With PBE, we obtain for hexagonal NbTaN$_{2}$ (space group No. 187) (uniaxial strain ε = +3.6% along [1$\bar{1}$00]) a density of states within about 0.2 eV of the Fermi level of 0.069 states/eV per atom, an energy relative to the unstrained cell of 22.23 meV/atom and a uniaxial stress, positive in tension of 17.97 GPa.
With PET-OMat-S (machine-learned potential), we obtain for hexagonal delafossite CuScO$_{2}$ (+0.8% (0001) biaxial strain) an energy relative to the unstrained cell of 1.185 meV/atom and a mean in-plane stress, positive in tension of 1.768 GPa.
Calculations on cubic Ga$_{4}$ZnCdO$_{8}$ (space group No. 216) with LDA yield a calculated band gap of 2.20 eV.
With SevenNet-l3i5 (machine-learned potential), we obtain for Hf3Zr3AlPb (space group R-3) an energy of formation of -0.18 eV per atom.
Calculations on alpha-MnSe with LDA (VWN) (remark: not the ground state) yield a net moment of 2.24 μB per atom.
Calculations on cubic Mn$_{2}$LiSe$_{4}$ (space group No. 227) with SevenNet-0 (machine-learned potential) yield an energy of formation of -0.57 eV per atom.
With PBE, we obtain for trigonal ZnHgSe$_{2}$ (space group No. 156) (remark: doubtful) a shear modulus (Hill average) of 17.16 GPa, a Young's modulus (Hill average) of 45.99 GPa, an elastic constant C11 of 67.46 GPa, an elastic constant C12 of 38.41 GPa, an elastic constant C13 of 31.81 GPa and an elastic constant C33 of 93.47 GPa.
With PBE+D3(BJ), we obtain for trigonal ReSnS$_{2}$Se$_{2}$ (space group No. 156) a volume of 20.9 Å³ per atom.
With PBEsol+U, we obtain for hexagonal MnSrO$_{3}$ (space group No. 194) a net moment of 0.60 μB per atom.
Calculations on TaNbV2O10 (space group Pm) with GLLB-SC yield a calculated band gap of 2.80 eV.
Calculations on rhombohedral Al$_{2}$InScO$_{6}$ (space group No. 146) (-1% (0001) biaxial strain) with PBEsol yield a lattice constant a of 5.059 Å, a lattice constant c of 13.36 Å, a density of 5.212 g/cm³, a mean distance to the nearest neighbour of 1.914 Å, a shortest distance from O to its first shell of neighbours of 1.872 Å and a longest distance from O to its first shell of neighbours of 2.275 Å.
Calculations on rhombohedral Rb$_{2}$O (space group No. 166) with PBE0 yield a calculated band gap of 1.79 eV.
In experiments on MnCO3 (R-3c), the volume is 10.29 Å³/atom (295 K, diffraction). With PET-OMat-S (machine-learned potential), we obtain for calcite-type MnCO3 a volume of 10.8 Å³ per atom.
With PBE, we obtain for trigonal Ge$_{3}$C (space group No. 156) (+1.6% (0001) biaxial strain) a density of states within about 0.2 eV of the Fermi level of 0.172 states/eV per atom, an energy relative to the unstrained cell of 4.858 meV/atom and a mean in-plane stress, positive in tension of 2.799 GPa.
With HSE06@PBE, we obtain for an isolated sheet of MoSe$_{2}$ (ε$_{biax}$ = -1% in plane) an ionization potential of 5.35 eV.
Calculations on monoclinic Ge$_{2}$SSe$_{3}$ (space group No. 5) (uniaxial strain ε = +1.6% along [001]) with r2SCAN (remark: without LO-TO splitting) yield a top optical phonon of 364 cm⁻¹.